Computed values

compound  symmetry  case  theory  remark  result  observed
half-Heusler ZrCoBi  -  -  GGA-PBE  -  calculated band gap 1.01 eV  -
YAl2N3  P-3m1  Zr substituting for Al, 1 in 8  PET-OMat-S+D3(BJ) (machine-learned potential)  -  substitution energy -1.08 eV  -
monoclinic In2GaSe2S  Cm  freestanding sheet, 2L  PBE+D3(BJ)  doubtful  electron affinity 4.37 eV  -
trigonal InAl2P2As  P3m1  -  r2SCAN0  -  calculated widest gap near the Fermi level 2.302 eV; calculated gap between filled and empty levels 2.302 eV  -
rock-salt TlBr  Fm-3m  (001) surface, 6.8 Å film  PBE0@PBE  -  calculated band gap 4.60 eV  bulk TlBr (Pm-3m): band gap 2.68 eV
alpha′-Ag3In  Pm-3m  neutral silver-on-indium antisite, simulation box of 32 atoms  r²SCAN  doubtful  density of states within about 0.4 eV of the Fermi level 0.282 states/eV per atom  -
CoPdNi  P3m1  neutral Pd vacancy, 27-atom cell, from the pure elements  r2SCAN+rVV10  doubtful: it includes the strain energy of another functional's geometry  defect formation energy 1.24 eV  -
monoclinic In3GaAs2Sb2  Pm  neutral interstitial indium, simulation box of 32 atoms  GGA-PBEsol  -  largest shift of a host atom 1.576 Å  -
orthorhombic Hf2ZrTiN4Br4  Fmm2  -  PBE+D3(BJ)  -  mean electronic relative permittivity 6.282; long-wavelength refractive index (mean over directions) 2.506  -
triclinic Cs8Mg4Sb3AsI4  P1  -  DFT-LDA  -  energy of mixing from Cs2MgAsI and Cs2MgSbI in the Ima2 structure -0.265 meV/atom  -
monoclinic MgZn4O5 (100) surface  C2/m  film thickness 4.3 Å  DFT-LDA  doubtful: it includes the strain energy of another functional's geometry  surface energy 2.63 J/m2  -
trigonal Ga3AlAs4 (11-20) surface  P3m1  film thickness 6.0 Å  GGA-PBEsol  -  electron affinity 4.55 eV  -
monoclinic TaNbP2  Cm  -  GGA-PBE  -  density of states within about 0.4 eV of the Fermi level 0.213 states/eV per atom  -
orthorhombic MgTiN2  Pnma  -  GGA-PBE  -  volume 11.7 Å³/atom  -
monoclinic MgCuO2  P21/m  nitrogen-for-oxygen substitution (site 4 of 4), with 12.5% nitrogen  DFT-LDA  doubtful: a missing or small moment may come from starting with too little spin, or none  net spin moment of the cell 0.000 μB; largest spin moment on one atom 0.000 μB  -
tetragonal Y2BiO2  I4/mmm  nitrogen-for-oxygen substitution, -0.75% biaxial strain in the (001) plane (indexed on the ordered cell), 1 in 10  GGA-PBEsol  -  density of states within about 0.4 eV of the Fermi level 0.138 states/eV per atom  -
orthorhombic CdHg2S3  Cmc21  -  GGA-PBE  doubtful: the gap is so narrow that the bands may be crossed or inverted  calculated band gap 0.05 eV  -
monoclinic Si2GeO6  C2  silver-for-germanium substitution, sublattice concentration 1/4  GGA-PBE  -  calculated widest gap near the Fermi level 3.121 eV; calculated gap between filled and empty levels 0.161 eV  -
cubic Al4AsN3  P-43m  phosphorus-for-nitrogen substitution, sublattice concentration 1/12  GGA-PBE  doubtful  change in volume per atom 3.595 %  -
trigonal MgCdPI  P3m1  neutral phosphorus-on-iodine antisite, biaxial ε_∥ = -1%, (0001) plane in the ordered lattice's basis, cell size 36 atoms  HSE03  doubtful  calculated widest gap near the Fermi level 0.883 eV; net spin moment of the cell 2 μB  -
trigonal Ge2Sc2Te5  P-3m1  -  rVV10  -  lattice constant a 4.234 Å; lattice constant c 17.25 Å  -
tetragonal ZrFePdSi2 (100) surface  I-4m2  film thickness 7.7 Å  GGA-PBE  doubtful  surface energy 2.04 J/m2  -
In2PO5  P-1  N substituting for O (site 1 of 5), 1 in 20  GGA-PBEsol  -  net spin moment of the cell 1 μB; largest spin moment on one atom 0.194 μB  -
CrFe2  -  (10-10)-oriented slab, thickness ≈ 10 Å, indexed as {211} in the underlying cubic cell, Mn substituted for the outermost Fe  r²SCAN  doubtful  net moment 1.30 μB/atom  -